Computed values

L12 uranium trialuminide
functional: GGA-PBEsol
a: 4.223 angstrom
measured: a = 4.287 Å (cubic)

PbCrO4 (space group P21/c)
functional: r²SCANh
single-crystal elastic constant C33: 66.9 GPa
single-crystal elastic constant C44: 27.3 GPa
single-crystal elastic constant C66: 17.7 GPa

C2MgNa2O6 (space group R-3, #148)
functional: SCAN
calculated minimum direct band gap: 5.42 eV

permingeatite (Cu3SbSe4)
functional: BEEF-vdW
calculated energy gap: 0.00 eV
measured: band gap = 0.31 eV

defect chalcopyrite mercury selenogallate (space group I-4, #82)
functional: HSE
calculated minimum direct band gap: 1.83 eV
measured: smallest direct gap = 1.95 eV (thiogallate, 300 K, optical)

barium manganese arsenide (BaMn2As2) (space group I4/mmm, #139)
functional: HSEsol
formation enthalpy: -1.01 eV/atom

manganese tetraboride (MnB4) (space group P21/c, #14)
functional: revTPSS
single-crystal elastic constant C33: 564 GPa
single-crystal elastic constant C44: 252 GPa
single-crystal elastic constant C66: 249 GPa

half-Heusler DyNiSb
functional: GGA-PBE
average volume per atom: 21.4 Å3/atom
measured: volume = 20.92 Å³/atom (diffraction)

Cs2CuCl4 (space group Pnma)
functional: BEEF-vdW
longitudinal sound speed: 2.32 km/s
shear-wave speed: 1.13 km/s
TD: 113 K

wolframite InTaO4 (space group P2/c)
functional: r²SCANh
a: 4.831 angstrom
b: 5.782 angstrom
lattice parameter c: 5.155 angstrom
β angle: 91.32 deg
measured: a = 4.829, b = 5.779, c = 5.159 Å (powder XRD, on the paper's own axes)

LaVO4 (space group P21/c)
functional: vdW-DF3-opt2
formation enthalpy: -3.22 eV/atom

tetragonal dimolybdenum nitride
functional: LAK
Mo spin moment: 0.00 μB

potassium red bronze (KMo3O9), on the r2SCAN structure
functional: G₀W₀@HSE06
calculated minimum direct band gap: 1.62 eV

dipotassium dimolybdate (K2Mo2O7) (space group P-1, #2)
functional: r²SCAN
formation enthalpy: -2.25 eV/atom

cubic boron monoarsenide (space group F-43m, #216), on the r2SCAN structure
functional: LC-ωPBE
calculated energy gap: 6.20 eV
measured: band gap = 1.82 eV (cubic (zinc blende), single crystal, 300 K, UV-visible absorption)

Ni3Ti-type Pd3Zr
functional: r²SCAN-L
average volume per atom: 16.3 Å3/atom
measured: volume = 15.74 Å³/atom (diffraction)

PbVO2(SeO3)F (space group Pbca)
functional: vdW-DF3-opt2
a: 8.145 angstrom
b: 12.936 angstrom
lattice parameter c: 9.820 angstrom
measured: a = 8.147, b = 13.026, c = 9.812 Å (293 K, diffraction, on the paper's own axes)

molybdenum(II) iodide (MoI2) (space group Cmce, #64)
functional: r²SCAN-L
Mo spin moment: 0.00 μB

CeOs4P12 (space group Im-3, #204)
functional: PBE+D3
single-crystal elastic constant C33: 363 GPa
single-crystal elastic constant C44: 122 GPa
single-crystal elastic constant C66: 122 GPa

rutile manganous fluoride (space group P42/mnm, #136)
functional: LDA
bulk elastic modulus: 108 GPa
measured: bulk modulus = 86 GPa

sphalerite-type cadmium(II) telluride
functional: PBE0
average volume per atom: 35.4 Å3/atom
measured: volume = 34.01 Å³/atom (diffraction)

F2S3SnSr2 (space group Pnma, #62), on the r2SCAN structure
functional: HLE17
calculated minimum direct band gap: 2.48 eV

alpha-molybdic anhydride
functional: LDA
remark: the highest polar mode's
long-wavelength transverse optical (TO) phonon frequency: 1037 1/cm

potassium metatantalate (KTaO3) (space group Pm-3m, #221)
functional: vdW-DF3-opt2
single-crystal elastic constant C33: 447 GPa
single-crystal elastic constant C44: 100 GPa
single-crystal elastic constant C66: 100 GPa
measured: C44 = 109 GPa (cubic, single crystal, 298 K)

AsBrHg3S4 (space group P63mc, #186)
functional: vdW-DF2
average volume per atom: 29.0 Å3/atom

BaLa2In2S7 (space group Pbam)
functional: LAK
average volume per atom: 25.9 Å3/atom

smithsonite (zinc(II) carbonate) (space group R-3c, #167)
functional: revPBE+D3
average volume per atom: 9.7 Å3/atom
measured: volume = 9.39 Å³/atom (diffraction)

rutile nickelous fluoride
functional: LDA
remark: in its own antiferromagnetic order
magnetic moment per atom: 0.00 μ_B/atom

η-AuSn4 (space group Ccce, #68)
functional: GGA-PBE
a: 6.585 angstrom
b: 12.047 angstrom
lattice parameter c: 6.628 angstrom
measured: a = 6.547, b = 11.757, c = 6.496 Å (X-ray diffraction, on the paper's own axes)

YbTe (space group Fm-3m)
functional: vdW-DF2
long-wavelength transverse optical (TO) phonon frequency: 92.9 1/cm
measured: zone-centre TO phonon = 98 cm⁻¹ (IR)

half-Heusler CoSbZr
functional: r²SCANh
TD: 416 K
measured: Debye temperature = 392 K (polycrystal, from elastic constants, from speeds of sound)

NbS2Cl2 (space group C2/m)
functional: r²SCAN0
average volume per atom: 22.9 Å3/atom
measured: volume = 21.90 Å³/atom (diffraction)